Computed values

* MoBr₂Cl [Fddd]: r²SCAN+U+rVV10 largest altermagnetic splitting between spin-up and spin-down bands 0.20 eV, average altermagnetic (AM) splitting of opposite-spin bands 0.043 eV, energy of the lowest non-altermagnetic order relative to the lowest altermagnetic order 3.2 meV per magnetic atom
* Tl4Nb4O13 [R3m]: HSE average volume per atom 14.3 Å^3/atom
* MnNi [Pnma]: r²SCAN magnetization μ_0M (r2SCAN) 0.00 T
* TiRuS₂I₂ [Imm2]: HSE calculated band gap 1.37 eV
* CoIr [P4/mmm]: r²SCAN enthalpy of formation 0.07 eV atom⁻¹
* Pt₂RhSi [C2/m]: r²SCAN D_calc 15.13 g/cc, cohesive energy of the solid 5.92 eV atom⁻¹, N(EF) 0.74 per eV per atom
* NaBaRh [Cmcm]: r²SCAN+rVV10 D_calc 4.32 g/cc, E_compound − E_competing phases 30 meV/atom, cohesive energy of the solid 3.15 eV atom⁻¹, N(EF) 0.50 per eV per atom
* Ba2Ge [Pnma]: HSE calculated smallest direct gap 0.34 eV, D_calc 4.89 g/cc, E_compound − E_competing phases -62 meV/atom
* Ba₃Fe₂O₈ [C2/m]: r²SCAN+U largest local moment 2.35 μB, μ_0M_s 0.00 T, energy gain of the FM state over the most stable alternative spin configuration -3 meV per magnetic atom
* ordered PSe₀.₅S₀.₅ [Cc]: r²SCAN+D4 D_calc 2.47 g/cc, E_compound − E_competing phases 30 meV/atom
* TlAgTe [Pnma]: r²SCAN enthalpy of formation -0.26 eV atom⁻¹; vs lab value: formation enthalpy -64 kJ/mol, or -0.22 eV per atom (at 298 K, by electromotive force measurements)
* AgYTe2 [P3m1]: r²SCAN+rVV10 average volume per atom 31.3 Å^3/atom
* NaBSe2 [C2/m]: r²SCAN bulk modulus K 11 GPa
* LaMn₂As₂ [I4/mmm]: GGA-PBE calculated band gap 0.00 eV
* MgFeGe [Pnma]: the learned potential PET-OMATPES, at its own relaxed structure and not DFT's mean atomic volume of the MLFF-optimized structure 16.00 Å^3/atom, MLFF-predicted E_form after MLFF relaxation -0.092 eV atom⁻¹, formation energy with respect to competing phases, with relaxations and energies from the same ML interatomic potential 114 meV/atom
* NiPd₂Cu [R3̄m]: r²SCAN magnetic moment 0.33 μB/atom
* BaLaRh₄Si₄ [Cmmm]: r²SCAN D_calc 7.03 g/cc, E_compound − E_competing phases 64 meV/atom, cohesive energy of the solid 5.62 eV atom⁻¹, N(EF) 0.51 per eV per atom
* RbLiMnO₂ [Amm2]: HSE calculated band gap 2.05 eV
* OsOF3 [Aem2]: r²SCAN magnetic moment 0.00 μB/atom
* KInI₄ [I222]: r²SCAN calculated band gap 2.86 eV
* szmikite (MnSO₄·H₂O): r²SCAN+U calculated smallest direct gap 4.57 eV
* Cs2CdI2Br2 [Ama2]: r²SCAN+rVV10 average volume per atom 44.0 Å^3/atom
* Lu2O2IF [Cmcm]: HSEsol calculated band gap 5.45 eV
* TlLaCu₂O₄ [P4/mmm]: r²SCAN+rVV10 shear modulus of elasticity 48 GPa, Young's modulus 126 GPa
* BiMg₂O₂(AsO₄) [Cmcm]: r²SCAN calculated band gap 4.08 eV
* Ta₃C₂N [P6₃/mmc]: r²SCAN average volume per atom 11.1 Å^3/atom
* CsAuBrCl₂ [I4/mmm]: r²SCAN magnetic moment 0.00 μB/atom
* BaOsCl₆ [P1̄]: r²SCAN+rVV10 D_calc 4.27 g/cc, E_compound − E_competing phases 43 meV/atom, cohesive energy of the solid 3.85 eV atom⁻¹
* K₂COS₂·2H₂O [P1]: r²SCAN average volume per atom 15.9 Å^3/atom
* Sc₃NiPd₂Al₃ [P6̄2m]: r²SCAN magnetic moment 0.00 μB/atom
* Hf₅NiIr₄ [Cmcm]: r²SCAN D_calc 16.26 g/cc, E_compound − E_competing phases 15 meV/atom, cohesive energy of the solid 7.42 eV atom⁻¹, N(EF) 0.41 per eV per atom
* CuGaF6 [P321]: GGA-PBE calculated smallest direct gap 1.09 eV